Simulation summary

Task: estimate the PBE result for hexagonal WC (P-6m2, hexagonal) (with -3% equibiaxial strain applied parallel to (0001)).
Answer: unit-cell parameter a 2.836 Å and cell length c 2.878 Å
Experimentally, unstrained WC (P-6m2) has a = 2.906, c = 2.837 Å (X-ray diffraction).

Q: What does PBE give for the (100) surface of Cu2Sb-type MnAlGe (P4/nmm) (9.6 Å film)?
A: The theoretical E_g is 0.00 eV.
In experiments on bulk MnAlGe (P4/nmm), the band gap is 0 eV (metallic, no gap).